{"compound": "Pt", "space_group": "Fm-3m", "system": "(001) surface, 5.9 Å film", "method": "MEAM (force field)", "surface energy per unit area [J/m^2]": 2.27, "measured": "Pt (Fm-3m): mean surface energy = 2.28 J/m² (polycrystal)"}
{"compound": "Bi₂O₂Te(1 0 1) surface", "space_group": "I4/mmm", "system": "d_slab = 3.8 Å", "method": "DFT (PBEsol)", "calculated E_g (direct) [eV]": 1.326}
{"compound": "NbS₃TeW", "space_group": "P3m1", "system": "substitutional tantalum on the niobium site, 1/4 substitution", "method": "PBE+D3(BJ)", "substitutional energy [eV]": 0.16}
{"compound": "monoclinic InSe", "space_group": "C2/m", "system": "two-dimensional structure, 2 layers thick", "method": "PBE+D3(BJ)", "calculated bandgap energy [eV]": 1.47, "measured": "InSe (gamma, layered, R3m): optical gap = 1.69 eV (few layers, 3 layers, 300 K, photoluminescence)"}